[PET-OMat-S (machine-learned potential)] MnAu3 in I4/mmm: volume = 17.2 Å^3/atom
[DFT-HSE06] Cs2CaI2Cl2 in I4/mmm: volume = 47.6 Å^3/atom
[SevenNet-l3i5 (machine-learned potential)] RuCo6 in R-3: volume = 11.2 Å^3/atom
[MACE-MPA-0 (machine-learned potential)] Zr3TaC2 in P-3m1: volume = 16.2 Å^3/atom
[DFT-r2SCAN] NiCu5 in P-3m1: volume = 11.2 Å^3/atom
[DFT-HSE06] K2Mg2Si2O7 in P-31m: volume = 11.4 Å^3/atom
[PET-OMat-S (machine-learned potential)] Ti3Se4 in C2/m: volume = 19.8 Å^3/atom
[PET-OMAD-S (machine-learned potential)] ordered Sc0.5Ga0.5N in C2/m: volume = 10.4 Å^3/atom
[DFT-PBEsol] Sn3CSi12 in Fmm2: volume = 20.6 Å^3/atom
[DFT-PBEsol] PdPtIn2 in P4/mmm: volume = 17.3 Å^3/atom
[DFT-PBEsol] Mn2Hf3S8 in C2/m (remark: doubtful: two programs disagree under PBEsol): volume = 20.2 Å^3/atom
[DFT-r2SCAN] YAgSe2 in P-42_1m: volume = 24.6 Å^3/atom
[r²SCAN+rVV10] PdCu4 in C2/m: volume = 12.0 Å^3/atom; vs observed: PdCu4 (P42/m): volume = 12.44 Å³/atom (diffraction)
[vdW-DF2] SrCaSCl2 in P2/m: volume = 29.0 Å^3/atom
[DFT-r2SCAN] RbAu3Se2 in P-3m1: volume = 29.6 Å^3/atom; vs observed: volume = 28.17 Å³/atom (diffraction)
[MACE-MPA-0 (machine-learned potential)] In3Ga4P2As5 in Cm: volume = 25.4 Å^3/atom